Calculated properties

crystal; symmetry; case; theory; remark; result; experiment
rhombohedral BiRuO₃; R3c; (0001) in-plane biaxial strain of -2.4%; vdW-DF-cx; -; near-Fermi-level density of states (DOS, window half-width ≈ 0.2 eV) 0.755 states/eV per atom; -
perovskite Ti₃AlC; -; -; PBE; -; near-Fermi-level density of states (DOS, window half-width ≈ 0.2 eV) 0.605 states/eV per atom; -
orthorhombic AgAlTe₂; Amm2; -; PBE+D3(BJ); -; "near-Fermi-level density of states (DOS, window half-width ≈ 0.2 eV) 0.242 states/eV per atom; avg. Fermi velocity v_F 9.103 10⁵ m/s"; -
L10 AgAu; P4/mmm; +1% uniaxial strain along [100]; PBEsol; -; "near-Fermi-level density of states (DOS, window half-width ≈ 0.2 eV) 0.279 states/eV per atom; avg. Fermi velocity v_F 12.40 10⁵ m/s; strain-induced change in total energy 0.287 meV/atom; uniaxial stress σ (positive in tension) 0.653 GPa"; -
rock-salt ZrN; Fm-3m; -3% biaxial strain in the (001) plane; SCAN; -; "near-Fermi-level density of states (DOS, window half-width ≈ 0.2 eV) 0.306 states/eV per atom; avg. Fermi velocity v_F 10.65 10⁵ m/s; strain-induced change in total energy 46.57 meV/atom; mean in-plane stress σ_∥ (positive = tensile) -22.73 GPa"; -
hexagonal KGeAsCl₂; P-6m2; at 1.5 gigapascals; r²SCAN; -; near-Fermi-level density of states (DOS, window half-width ≈ 0.2 eV) 1.007 states/eV per atom; -
orthorhombic Nb₂VN₃; Immm; at 1.5 gigapascals; WC; -; "near-Fermi-level density of states (DOS, window half-width ≈ 0.2 eV) 0.590 states/eV per atom; spin polarisation of the electronic states near the Fermi level 17.29 %; max. atomic spin moment m_s 0.815 Bohr magnetons"; -
trigonal ordered W₀.₅Mo₀.₅N; P-3m1; -; PBE; -; "near-Fermi-level density of states (DOS, window half-width ≈ 0.2 eV) 0.450 states/eV per atom; avg. Fermi velocity v_F 7.248 10⁵ m/s"; -
orthorhombic VOCl; Pmmn; under biaxial strain of -2.4% in the (001) plane, other dimensions fixed; vdW-DF2; -; "near-Fermi-level density of states (DOS, window half-width ≈ 0.2 eV) 0.640 states/eV per atom; spin polarisation of the electronic states near the Fermi level 100 %; max. atomic spin moment m_s 1.951 Bohr magnetons; strain-induced change in total energy 12.48 meV/atom; mean in-plane stress σ_∥ (positive = tensile) -4.978 GPa"; unstrained VOCl (Pmmn): ordered moment 1.3 μB (for V, 2 K, neutron powder diffraction)
CdPt2; Fd-3m; -; PBE; doubtful; near-Fermi-level density of states (DOS, window half-width ≈ 0.2 eV) 0.769 states/eV per atom; -
HfZrSe2Te2; -; sheet, +3% uniaxial strain along a shortest lattice vector; PBEsol; doubtful; near-Fermi-level density of states (DOS, window half-width ≈ 0.2 eV) 0.114 states/eV per atom; -
rock-salt CdTe; Fm-3m; on the lattice of HgTe; PW91; -; "near-Fermi-level density of states (DOS, window half-width ≈ 0.2 eV) 0.451 states/eV per atom; avg. Fermi velocity v_F 5.257 10⁵ m/s"; -
NiAs-type CrTe; P6₃/mmc; -; SCAN; -; "near-Fermi-level density of states (DOS, window half-width ≈ 0.2 eV) 0.351 states/eV per atom; avg. Fermi velocity v_F 4.610 10⁵ m/s; spin polarisation of the electronic states near the Fermi level 99.99 %; max. atomic spin moment m_s 3.989 Bohr magnetons"; ordered moment 2.45 μB (NiAs type, for Cr)
trigonal Cu₃PSb; P3m1; at 2 gigapascals; PBEsol; -; near-Fermi-level density of states (DOS, window half-width ≈ 0.2 eV) 0.524 states/eV per atom; -
orthorhombic CuZnSe₂; Pmc2₁; -; rSCAN; -; near-Fermi-level density of states (DOS, window half-width ≈ 0.2 eV) 0.641 states/eV per atom; -
L10 NiFe; P4/mmm; -; PBEsol; -; "near-Fermi-level density of states (DOS, window half-width ≈ 0.2 eV) 0.647 states/eV per atom; avg. Fermi velocity v_F 4.595 10⁵ m/s; spin polarisation of the electronic states near the Fermi level -43.47 %; max. atomic spin moment m_s 2.668 Bohr magnetons"; Fe0.5Ni0.5 (alloy, Fm-3m): ordered moment 2.6 μB (for Fe, neutron diffraction and magnetometry)
trigonal HfRuN₂; P3m1; in the HfNbN₂ lattice; RPBE; doubtful: the cells may differ in a second way, such as a distortion that only some of them made, so their differences needn't come from the stated change; near-Fermi-level density of states (DOS, window half-width ≈ 0.2 eV) 0.226 states/eV per atom; -
hexagonal TiReTe₄; P-6m2; at 4 gigapascals; r²SCAN+rVV10; -; near-Fermi-level density of states (DOS, window half-width ≈ 0.2 eV) 0.651 states/eV per atom; -
trigonal EuCd₂As₂; P-3m1; in the BaCd₂As₂ lattice; LDA (VWN); doubtful; "near-Fermi-level density of states (DOS, window half-width ≈ 0.2 eV) 0.203 states/eV per atom; spin polarisation of the electronic states near the Fermi level 82.37 %"; -
orthorhombic MoSi₂C₃; Imm2; -2.25% axial strain along [100] at fixed cross-section; r²SCAN; -; near-Fermi-level density of states (DOS, window half-width ≈ 0.2 eV) 0.312 states/eV per atom; -
W2Mo; Cmme; +3.6% biaxial strain in the (001) plane, other dimensions held; r²SCAN; -; "near-Fermi-level density of states (DOS, window half-width ≈ 0.2 eV) 0.460 states/eV per atom; strain-induced change in total energy 81.09 meV/atom; mean in-plane stress σ_∥ (positive = tensile) 21.08 GPa"; -
tetragonal MgLa₂Ni₂; P4/mbm; -; PBEsol; -; near-Fermi-level density of states (DOS, window half-width ≈ 0.2 eV) 0.761 states/eV per atom; -
MnPtSb; F-43m; -; revPBE; -; "near-Fermi-level density of states (DOS, window half-width ≈ 0.2 eV) 0.310 states/eV per atom; avg. Fermi velocity v_F 7.065 10⁵ m/s; spin polarisation of the electronic states near the Fermi level 60.55 %; max. atomic spin moment m_s 3.862 Bohr magnetons"; ordered moment 4.02 μB (half-Heusler, for Mn, spin moment only, XMCD sum rules)
hexagonal TcNBr; P-6m2; -; PBE; -; near-Fermi-level density of states (DOS, window half-width ≈ 0.2 eV) 0.805 states/eV per atom; -
TaMoC2; P4/mmm; -; PBEsol; -; "near-Fermi-level density of states (DOS, window half-width ≈ 0.2 eV) 0.450 states/eV per atom; avg. Fermi velocity v_F 7.015 10⁵ m/s"; -
Ba2TaRuO6; P4/mmm; -; r²SCAN; -; "near-Fermi-level density of states (DOS, window half-width ≈ 0.2 eV) 0.203 states/eV per atom; spin polarisation of the electronic states near the Fermi level -79.70 %; max. atomic spin moment m_s 0.802 Bohr magnetons"; -
rhombohedral VTaCSi; R3m; -1% axial strain in the [0001] direction; LAK; -; "near-Fermi-level density of states (DOS, window half-width ≈ 0.2 eV) 0.852 states/eV per atom; avg. Fermi velocity v_F 3.693 10⁵ m/s"; -
Cu3Au-type HfRh₃; -; -; PBEsol; -; "near-Fermi-level density of states (DOS, window half-width ≈ 0.2 eV) 0.856 states/eV per atom; avg. Fermi velocity v_F 4.394 10⁵ m/s; melting point 2304 K"; melting point 2278 K (quoted from Okamoto's review of the experimental Hf-Rh phase diagram)
cubic Hf₃ScN₄; Pm-3m; -; AM05; -; near-Fermi-level density of states (DOS, window half-width ≈ 0.2 eV) 0.257 states/eV per atom; -
rutile NbO₂; -; -; revPBE; -; near-Fermi-level density of states (DOS, window half-width ≈ 0.2 eV) 0.540 states/eV per atom; -
Ni; Im-3m; -; LDA; -; "near-Fermi-level density of states (DOS, window half-width ≈ 0.2 eV) 1.845 states/eV per atom; avg. Fermi velocity v_F 2.596 10⁵ m/s; spin polarisation of the electronic states near the Fermi level -41.69 %; max. atomic spin moment m_s 0.450 Bohr magnetons"; Ni (fcc, Fm-3m): ordered moment 0.6 μB (for Ni, 0 K, neutron diffraction)
LaGa2; P6/mmm; -; r²SCAN; -; "near-Fermi-level density of states (DOS, window half-width ≈ 0.2 eV) 0.461 states/eV per atom; avg. Fermi velocity v_F 5.212 10⁵ m/s"; -